Simulation summary

| Crystal | Symmetry | Functional | Remark | Result | lab value |
|---|---|---|---|---|---|
| CaReO4I | C2/m | r2SCAN+rVV10 | - | theoretical least direct gap 2.13 eV; theoretical band gap with spin-orbit coupling 1.88 eV | - |
| Sc2AlB2 | Cmmm | r2SCAN | - | field gradient Vzz (Sc) -1.53 ×10²¹ V/m²; field gradient's asymmetry (Sc) 0.02; quadrupole coupling size (Sc) 8.16 MHz; highest NQR line (Sc) 1.75 MHz; field gradient Vzz (Al) -0.21 ×10²¹ V/m²; field gradient's asymmetry (Al) 0.24 | - |
| RhAuIn2 | P4/mmm | r2SCAN | - | plasma frequency 6.37 eV; rms Fermi velocity 7.72 ×10⁵ m/s; resistivity times mean free path 10.6 ×10⁻¹⁶ Ω m²; lowest plasma frequency 6.09 eV; highest plasma frequency 6.91 eV; resistivity times mean free path along best axis 8.80 ×10⁻¹⁶ Ω m² | - |
| LaNi3Pt2 | Cmmm | r2SCAN | - | elastic constant (C11) 280 GPa; elastic constant (C12) 114 GPa; elastic constant (C13) 110 GPa; elastic constant (C22) 256 GPa; elastic constant (C23) 114 GPa; elastic constant (C33) 304 GPa | - |
| SmNi2B2 | C2/c | r2SCAN | - | mean Bader basin volume (Sm) 17.0 Å³; mean Bader basin volume (Ni) 12.8 Å³; mean Bader basin volume (B) 9.6 Å³ | - |
| K2Mg(SeO4)2·6H2O | P21/c | r2SCAN | - | electrons per atom (filled shells, O 2p) 5.0; band centre from the valence band top (filled shells, O 2p) -2.27 eV | - |
| Sc4GaPSe2 | P2/m | r2SCAN | - | resistivity times mean free path along worst axis 39.7 ×10⁻¹⁶ Ω m² | - |
| TiNi4Pt3 | I4/mmm | r2SCAN | - | permittivity at 633 nm (ε1) -11; permittivity at 633 nm (ε2) 32 | - |
| AgInNpS4 | Imma | r2SCAN | - | electron density of states mass 13 m_e; effective density of conduction states at 300 K 1.2e+21 per cm³; distance to the next conduction band of its spin 0.07 eV; hole mass 1.5 m_e; hole density of states mass 1.8 m_e; effective density of valence states at 300 K 6.2e+19 per cm³ | - |
| rutile CoF2 | - | r2SCAN+U | - | bulk modulus 116 GPa | bulk modulus 104 GPa (at room temperature, by x-ray diffraction under pressure) |
| Y2MgRh4Ge3 | P-4m2 | r2SCAN | - | states at the Fermi level per eV per atom of its element (Y 4d) 0.79; states at the Fermi level per eV per atom of its element (Rh 4d) 0.45; states at the Fermi level per eV per atom of its element (Ge 4s) 0.056; states at the Fermi level per eV per atom of its element (Ge 4p) 0.46 | - |
| La8CoAu2 | C2/m | r2SCAN | - | mean Bader charge (La) 0.66 e; mean Bader charge (Co) -1.58 e; mean Bader charge (Au) -1.84 e | - |
| SrMnAl9 | P63/mmc | r2SCAN | - | largest spin moment within a sphere 1.89 μB | - |
| Li2CrV3O8 | C2/c | r2SCAN+U | - | site moments (Cr) -2.39 μB | - |
| TiFeAs | Pnma | r2SCAN | - | field gradient Vzz (As) 3.20 ×10²¹ V/m²; field gradient's asymmetry (As) 0.20; quadrupole coupling size (As) 24.1 MHz; highest NQR line (As) 12.1 MHz | - |
| BaAu2SbAs | P21/m | r2SCAN+rVV10 | - | elastic constant (C11) 109 GPa; elastic constant (C12) 66.3 GPa; elastic constant (C13) 58.4 GPa; elastic constant (C22) 111 GPa; elastic constant (C23) 57.4 GPa; elastic constant (C33) 114 GPa | - |
| Eu3MgTa2O9 | P-3m1 | r2SCAN | - | electrons per atom (filled shells, Eu 5d) 0.8; band centre from the valence band top (filled shells, Eu 5d) -5.95 eV; electrons per atom (filled shells, Eu 4f) 6.9; band centre from the valence band top (filled shells, Eu 4f) -0.14 eV; electrons per atom (filled shells, Ta 5d) 2.4; band centre from the valence band top (filled shells, Ta 5d) -7.14 eV | - |
| CaAg6Sn2 | P4/mmm | r2SCAN | - | unscreened plasma energy of free electrons 5.49 eV; lowest plasmon 9.74 eV; plasmonic quality −ε1/ε2 at 633 nm 0.54; sunlight absorbed by an opaque piece 35 %; daylight through a 10 nm film 30 %; width of hyperbolic range 0.00 eV | - |
| SrCaPd2Sn4 | Amm2 | r2SCAN | - | permittivity at 633 nm (ε1) 2.7; permittivity at 633 nm (ε2) 16 | - |
| RbNa2Au3P2 | R-3m | r2SCAN | - | field gradient Vzz (Rb) -2.82 ×10²¹ V/m²; field gradient's asymmetry (Rb) 0.00; quadrupole coupling size (Rb) 9.09 MHz; highest NQR line (Rb) 4.55 MHz; field gradient Vzz (Na) -0.29 ×10²¹ V/m²; field gradient's asymmetry (Na) 0.00 | - |
| Ni4Rh | I4/m | r2SCAN | - | resistivity times mean free path along worst axis 7.18 ×10⁻¹⁶ Ω m²; spin polarisation of current 15 % | - |
| Li3Zn2 | R-3m | r2SCAN | - | volume 14.9 Å³/atom | - |
| ScAuGe | P-62m | HSE06 | - | theoretical band gap with spin-orbit coupling 0.00 eV | - |
| Tl3NdAc2Te6 | C2/m | r2SCAN+rVV10 | 4f levels left out | energy above hull 20 meV/atom; density 7.12 g/cm³; formation energy with spin-orbit coupling -1.255 eV/atom | - |
| Zr6NiP2 | P-62m | r2SCAN | - | field gradient Vzz (Ni) 7.01 ×10²¹ V/m²; field gradient's asymmetry (Ni) 0.00; quadrupole coupling size (Ni) 27.4 MHz; highest NQR line (Ni) 13.7 MHz; field gradient Vzz (P) -0.08 ×10²¹ V/m²; field gradient's asymmetry (P) 0.00 | - |
| VRu | Pmma | r2SCAN | - | magnetic moment 0.00 μB/atom | - |
| Ta2Rh5Ga | Pbam | r2SCAN | - | permittivity at 633 nm (ε1) 20; permittivity at 633 nm (ε2) 27 | - |
| YCuS2 | P21/c | r2SCAN | - | electron effective mass 0.50 m_e | - |
| TaTe2 | Pnma | r2SCAN+rVV10 | - | unscreened plasma energy of free electrons 2.61 eV; least unscreened plasma energy over polarisations 1.60 eV; lowest plasmon 18.62 eV; sunlight absorbed by an opaque piece 58 %; daylight through a 10 nm film 46 %; width of hyperbolic range 0.00 eV | TaTe2 (C2/m): plasma energy 2.83 eV (in the basal plane, 300 K, ab-plane reflectance) |
| Cu2ZnGa | Pmmn | r2SCAN | - | quadrupole coupling size (Zn) 0.915 MHz; highest NQR line (Zn) 0.244 MHz; field gradient Vzz (Ga) -0.94 ×10²¹ V/m²; field gradient's asymmetry (Ga) 0.45; quadrupole coupling size (Ga) 3.88 MHz; highest NQR line (Ga) 2.01 MHz | - |
| C11H14N2OS | P-1 | r2SCAN+rVV10 | - | electron effective mass 4.80 m_e | - |
| Ca3La2Sb3O14 | C2/m | r2SCAN | - | bulk modulus 141 GPa | - |